gahnite (zinc aluminate), -2.25% uniaxial strain along [111], other dimensions held by PET-OMat-S (machine-learned potential) → energy difference ΔE with respect to the unstrained lattice 5.913 meV per atom, tension-positive uniaxial stress -8.710 GPa
YZn3Ni2 in Cmmm, #65 by DFT-HSE06 → DOS within ~0.2 eV of EF 0.453 states/eV per atom, Hill shear modulus 45.44 GPa, E_VRH 119.2 GPa, isotropic Poisson ratio (VRH) 0.311, polycrystalline longitudinal elastic wave velocity vl 4.798 km/s, speed of sound (shear waves, polycrystal) 2.513 km/s
cristobalite-type PNO in I2_12_12_1, #24, -1% biaxial strain in the (010) plane by DFT-r2SCAN → energy difference ΔE with respect to the unstrained lattice 2.065 meV per atom, mean in-plane stress σ∥ (positive = tensile) -2.098 GPa
Ba2ZnAl7 in P-4m2, #115 by DFT-HSE06 → softest optical mode frequency at q = 0 (negative if unstable) 46.26 cm-1
bismuth orthoarsenate (BiAsO4) in Pbcn, #60 by HISS → V/N 12.9 Å³/atom; vs experiment: BiAsO4 (P21/c): volume 13.35 Å³/atom (diffraction)
Ti2TaNbN4 in P3m1 by SevenNet-l3i5 (machine-learned potential) → bulk modulus 206 GPa
TiSn3S5Se3 in R3m, #160 by MACE-MPA-0 (machine-learned potential) → elastic stiffness constant C44 15.73 GPa, isotropic Poisson ratio (VRH) 0.253, polycrystalline longitudinal elastic wave velocity vl 3.538 km/s, speed of sound (shear waves, polycrystal) 2.036 km/s, θD from elastic constants 232.8 K
ZnHgSe2 in Cmmm, #65 by DFT-r2SCAN → hole conductivity effective mass (directional harmonic mean) 0.133 m_e, highest Γ-point phonon frequency of the simulation cell 212.4 cm-1, enthalpy of mixing ΔH_mix from the P42/mnm end members HgSe and ZnSe 15.52 meV per atom
CaCuTeF in P4/nmm, #129, +1.5% biaxial strain in the (001) plane by DFT-PBEsol (remark: without LO-TO splitting) → highest Γ-point phonon frequency 272 cm-1
Hf2N2O in I4/mmm by DFT-r2SCAN → bulk modulus 173 GPa
VGeSi in I4mm, #107 by DFT (LDA) → bulk modulus 173 GPa
HfTiNbN3 in I4mm, #107 by DFT-PBEsol → softest optical mode frequency at q = 0 (negative if unstable) 131.1 cm-1
Ga6P3SbAs2 in Cm, #8 by r²SCAN+rVV10 → V/N 22.1 Å³/atom
In2GaN2As in P3m1, #156 by DFT-r2SCAN → ρ_calc 6.271 g cm⁻³, avg. NN distance rNN 2.143 Å, length of lattice vector a 3.668 Å, length of lattice vector c 18.28 Å, mean first-shell distance at the Ga site 1.938 Å
Ca2H3Br in P-3m1, #164 by DFT-HSE06 → calculated bandgap 2.55 eV
MgTe in F-43m, +2.25% shear strain between [001] and [110] by DFT-r2SCAN → avg. NN distance rNN 2.792 Å, minimum first-shell coordination distance d_min of Te 2.792 Å, maximum distance from Te to its first-shell neighbors 2.808 Å